Calculated properties

With BEEF-vdW, we obtain for cubic Li2RuIn in F-43m an atomic volume of 16 Å3/atom.

Calculations on trigonal In2Ga4N3Sb3 in P3m1 with HSE06 yield a computed energy gap of 0.0 eV.

With MACE-MPA-0 (machine-learned potential), we obtain for tetragonal MoCrN in P4/nmm a lowest zone-center optical phonon frequency (negative if imaginary) of 98.10 1/cm.

Calculations on monoclinic Cd3PbSn2S6 in Pm with PET-MAD-S 1.6 (machine-learned potential) (remark: doubtful: the cell and its end members may not have kept one structure) yield a mixing enthalpy with respect to Pmmn Pb2SnS3 and Pmmn Cd2SnS3 of 6.128 meV/atom.

Calculations on tetragonal Tl2HgSiSe4 in I-42m (ε_biax = +1.5% in the (100) plane) with r2SCAN yield a strain energy per atom of 2.224 meV/atom and an avg. in-plane stress (+ = tension) of 0.847 GPa.

Calculations on orthorhombic Mo3B4 in Immm with r²SCAN+D3(BJ)-ATM yield a formation energy from the elements of -0.4 eV atom⁻¹.

Calculations on delafossite LaCuO2 in R-3m (+2.4% biaxial strain in the (0001) plane, other dimensions held) with rev-vdW-DF2 yield a strain energy per atom of 13.99 meV/atom and an avg. in-plane stress (+ = tension) of 4.806 GPa.

Calculations on 1T-VSe2 with BEEF-vdW (remark: doubtful: it relaxed to a cell whose proportions differ from the given one's by over 8%) yield an atomic volume of 22 Å3/atom.

With r2SCAN, we obtain for TlBr2I in P63/mmc an atomic volume of 50 Å3/atom.

Calculations on orthorhombic FeAl in Cmcm with PET-OMat-S (machine-learned potential) (remark: without LO-TO splitting) yield a highest optical phonon frequency at Γ of 407 1/cm.

Calculations on MnP-type PtSi with vdW-DF-C09 yield an atomic volume of 15 Å3/atom. When PtSi (Pnma) is measured, the volume is 14.95 Å³/atom (diffraction).

With r2SCAN, we obtain for rhombohedral Cd4ZnSTe4 in R3m a formation energy from the elements of -0.6 eV atom⁻¹.

Calculations on cubic K2YO6I in Fm-3m with LDA yield a computed energy gap of 1.3 eV.

Calculations on MgHfPtZn in F-43m with PET-OMat-S (machine-learned potential) yield a formation energy from the elements of -0.6 eV atom⁻¹.

With SevenNet-l3i5 (machine-learned potential), we obtain for rhombohedral Sr2Zn3Ge in R-3m (remark: doubtful: it relaxed to a cell whose proportions differ from the given one's by over 8%) a formation energy from the elements of -0.3 eV atom⁻¹.

Calculations on tetragonal B5N2P2As in I-4m2 (at 5 GPa) with PET-OMat-S (machine-learned potential) (remark: without LO-TO splitting) yield a highest optical phonon frequency at Γ of 932 1/cm.